{"formula": "VTiCN", "sg": "R3m, rhombohedral", "case": "under 2.5 GPa", "xc": "r²SCAN", "theoretical energy gap [eV]": 0.00}
{"formula": "VAlO2 (vanadium aluminum oxide)", "sg": "R-3m, rhombohedral", "xc": "rMS-RPBEl", "remark": "doubtful: the cells may be in different spin or electronic states, so their differences needn't come from the stated change", "ΔHf [eV atom⁻¹]": -1.76}
{"formula": "Zr-Ir-Pd-Al compound Zr3Ir2PdAl3", "sg": "P-62m, hexagonal", "xc": "LDA", "theoretical energy gap [eV]": 0.00}
{"formula": "Ca4BiS2I", "sg": "I4/mmm, tetragonal", "xc": "HSE06", "effective mass of electrons [mₑ]": 0.31}
{"formula": "ordered Hf0.5Ti0.5O2", "sg": "I41md, tetragonal", "case": "+1.2% [001] uniaxial strain", "xc": "PET-OMat-S+D3(BJ) (machine-learned potential)", "total energy per atom referenced to zero strain [meV atom⁻¹]": 1.945, "tension-positive uniaxial stress [GPa]": 4.465}
{"formula": "AgPSe", "sg": "Pnma", "xc": "optB86b-vdW", "theoretical energy gap [eV]": 0.00}
{"formula": "CaMg2AsSb", "sg": "P3m1", "xc": "WC", "theoretical lowest direct bandgap [eV]": 0.989}
{"formula": "Pb2CdS2Se", "sg": "P-3m1, trigonal", "case": "under 2 GPa", "xc": "r²SCAN", "lowest ω_opt(Γ) (< 0 if imaginary) [cm-1]": 51.15, "average κL at 300 K [W m⁻¹ K⁻¹]": 1.162, "phonon thermal conductivity perpendicular to the c-axis at 300 K [W m⁻¹ K⁻¹]": 1.093, "κL,c(300 K) [W m⁻¹ K⁻¹]": 1.299, "lattice thermal conductivity (κxx + κyy + κzz)/3 at 300 K with one isotope per element [W m⁻¹ K⁻¹]": 1.163}
{"formula": "Hf4InC2Se", "sg": "P-6m2, hexagonal", "xc": "r²SCAN", "mean atomic volume [Å^3/atom]": 16.7}
{"formula": "Zr2AlC (zirconium aluminum carbide)", "sg": "P63/mmc, hexagonal", "case": "in the Nb2AlC lattice", "xc": "PET-OMat-S (machine-learned potential)", "lowest ω_opt(Γ) (< 0 if imaginary) [cm-1]": 80.60}
{"formula": "BaCO3", "sg": "Imm2, orthorhombic", "xc": "PBEsol", "ΔHf [eV atom⁻¹]": -2.32, "observed": "BaCO3 (Pnma): formation enthalpy -1218 kJ/mol, or -2.525 eV/atom (298 K)"}
{"formula": "CsTlY2Se4 (cesium thallium yttrium selenide)", "sg": "P-6m2, hexagonal", "xc": "PBEsol", "lowest ω_opt(Γ) (< 0 if imaginary) [cm-1]": 37.44, "mean clamped-ion dielectric constant": 7.002, "average κL at 300 K [W m⁻¹ K⁻¹]": 1.513, "phonon thermal conductivity perpendicular to the c-axis at 300 K [W m⁻¹ K⁻¹]": 1.823, "κL,c(300 K) [W m⁻¹ K⁻¹]": 0.895, "lattice thermal conductivity (κxx + κyy + κzz)/3 at 300 K with one isotope per element [W m⁻¹ K⁻¹]": 1.519}
{"formula": "HfSeH2", "sg": "R3m, rhombohedral", "case": "-2.25% isotropic strain within the (0001) plane", "xc": "PBEsol", "total energy per atom referenced to zero strain [meV atom⁻¹]": 11.58, "direction-averaged in-plane stress σip (positive for tension) [GPa]": -7.385}
{"formula": "gamma′-Ni3Al", "sg": "Pm-3m", "xc": "PBEsol+SOC", "density of states N(E) averaged over approximately EF ± 0.4 eV [states/eV per atom]": 0.985, "largest atomic spin magnetic moment [μ_B]": 0.235, "largest single-atom μ_orb (magnitude) [μ_B]": 0.015, "observed": "ordered moment 0.075 μB (cubic Cu3Au type (L1_2), for Ni, magnetisation)"}
{"formula": "KYSSe", "sg": "R3m, rhombohedral", "xc": "evGW0@PBEsol", "theoretical lowest direct bandgap [eV]": 4.418}
{"formula": "KLiZrF6 (potassium lithium zirconium fluoride)", "sg": "P312, trigonal", "xc": "PBEsol", "ΔHf [eV atom⁻¹]": -3.41}